Calculated properties

When NbZr2 (space group I4/mmm, tetragonal) is calculated with BEEF-vdW, the V/N is 21.3 Å3/atom.

When AgAu2TeSe3Cl (space group Cm) is calculated with PBEsol, the mh* (harmonic average over directions) is 0.556 mₑ.

We ran HSE06 on TlAlGa4Ni6 (space group I4/mmm, tetragonal) and found that its DOS near EF (about ±0.4 eV) is 0.284 states/eV per atom, its GH is 55.85 GPa, its Young's modulus E in the Hill approximation is 149.9 GPa, its elastic stiffness coefficient c11 is 253.9 GPa, its elastic stiffness coefficient c12 is 96.61 GPa and its elastic stiffness coefficient c13 is 122.7 GPa.

When AgCu3Nb2 (space group P-6m2, hexagonal) is calculated with HSE06, the ΔHf is 0.13 eV atom⁻¹.

We ran PBEsol on MnP-type NiSi (-2% uniaxial strain along [100]) (remark: without LO-TO splitting) and found that its highest phonon wavenumber at q = 0 (without LO–TO splitting) is 410 cm⁻¹. Experimentally, NiSi (Pnma) has a highest zone-centre phonon of 398 cm⁻¹ (film, Raman scattering at room temperature).

When Al2RhBa (space group R-3m, rhombohedral) is calculated with PET-OMat-S (machine-learned potential), the GH is 28.08 GPa, the Young's modulus E in the Hill approximation is 72.66 GPa, the elastic stiffness coefficient c11 is 135.7 GPa, the elastic stiffness coefficient c12 is 53.00 GPa, the elastic stiffness coefficient c13 is 19.32 GPa and the elastic stiffness coefficient c33 is 93.29 GPa.

We ran PBEsol on Cu3RuY4 (space group P4/mmm, tetragonal) and found that its room-temperature resistivity is 21.5 μΩ-cm.

When GaAl3Mo4Zr4 (space group Amm2, orthorhombic) (+2.4% biaxial strain in the (001) plane) is calculated with PBEsol (remark: without LO-TO splitting), the highest phonon wavenumber at q = 0 (without LO–TO splitting) is 347 cm⁻¹.

When LiNaGeF6 (space group P312, trigonal) is calculated with r²SCAN, the V/N is 11.8 Å3/atom.

When AlMgTlCl6 (space group P312, trigonal) is calculated with r²SCAN, the calculated smallest direct gap is 4.995 eV.

We ran r²SCAN+D3(BJ)-ATM on LiNa2PO4 (space group I-42m, tetragonal) (remark: doubtful: it includes the strain energy of another functional's geometry) and found that its ΔHf is -2.39 eV atom⁻¹.

When LuH2Br (space group R-3m, rhombohedral) is calculated with rVV10 (remark: doubtful), the electron band mass is 0.62 mₑ.

We ran PET-OMat-S (machine-learned potential) on Cu3Sn2Pb (space group R32) (remark: without LO-TO splitting) and found that its highest phonon wavenumber at q = 0 (without LO–TO splitting) is 197 cm⁻¹.

We ran r²SCAN on CuMoZrHf (space group F-43m, cubic) (on the lattice of HfZrMoIr) and found that its room-temperature resistivity is 18.9 μΩ-cm.

We ran PBEsol on K2Rb2SeS (space group Pmn21, orthorhombic) and found that its static dielectric constant ε0 is 8.9.

When ZnAuPtSr (space group R3m, rhombohedral) is calculated with MACE-MPA-0 (machine-learned potential), the ΔHf is -0.64 eV atom⁻¹.

We ran PBEsol on SnMoW2C4 (space group P3m1, trigonal) and found that its compression modulus is 198 GPa.

When AuK5I4 (space group C2/m, monoclinic) is calculated with r²SCAN, the a-axis lattice constant is 16.45 Å, the b lattice parameter is 4.963 Å, the c-axis lattice parameter is 12.15 Å, the volumetric mass density is 3.462 g/cc, the average nearest-neighbor distance is 3.472 Å and the lattice parameter β (conventional cell) is 119.5 deg.

We ran r²SCAN on Rh3Sc2Ca (space group P4/mmm, tetragonal) and found that its lowest q = 0 optical phonon frequency ν_opt (minus sign if imaginary) is 80.60 cm⁻¹.

When TaFe2In (space group Fm-3m) is calculated with HSE06, the calculated electronic band gap is 1.52 eV.

When Hf2ZrC2 (space group Immm, orthorhombic) is calculated with PET-MAD-S 1.6 (machine-learned potential), the ΔHf is -0.93 eV atom⁻¹.

We ran PBEsol on K4Au4SeS3 (space group Pm) and found that its average electronic part of the relative permittivity is 4.487 and its mean long-wavelength refractive index is 2.118.

When Ga2AgAsSe2 (space group I-4m2, tetragonal) is calculated with r²SCAN+SOC, the ΔHf is -0.49 eV atom⁻¹.

When InPd3Ca2 (space group R-3m, rhombohedral) is calculated with PBEsol, the ΔHf is -0.72 eV atom⁻¹.

When TiHfSe2Te2 (space group P-3m1, trigonal) (+1% uniaxial strain along [11-20]) is calculated with r²SCAN+D3(BJ), the lowest q = 0 optical phonon frequency ν_opt (minus sign if imaginary) is 26.09 cm⁻¹.

We ran PET-MAD-S 1.6 (machine-learned potential) on RhRbCs2Cl6 (space group Fm-3m, cubic) (remark: without LO-TO splitting) and found that its highest phonon wavenumber at q = 0 (without LO–TO splitting) is 321 cm⁻¹.

We ran r²SCAN on HfZrO4 (space group P-4m2) (at 5 GPa) and found that its V/N is 10.8 Å3/atom.

We ran RS-DDH on ordered Mg0.5Cd0.5S (space group P3m1, trigonal) (-3% uniaxial strain along [1-100]) and found that its calculated smallest direct gap is 3.272 eV.

We ran vdW-DF3-opt2 on Al2MgSe4 (space group R-3m, rhombohedral) and found that its V/N is 24.2 Å3/atom.

We ran revTPSS on NiBa (space group P63/mmc, hexagonal) (remark: doubtful: it includes the strain energy of another functional's geometry) and found that its ΔHf is 0.14 eV atom⁻¹.

When ordered Cd0.8Mg0.2Te (space group Imm2, orthorhombic) is calculated with PBEsol, the speed of sound (shear waves, polycrystal) is 1.578 km s⁻¹ and the Debye temperature from elastic constants is 163.0 K.

We ran r²SCAN+D3(BJ) on BaZnOSe (space group P63mc) and found that its mh* (harmonic average over directions) is 0.464 mₑ.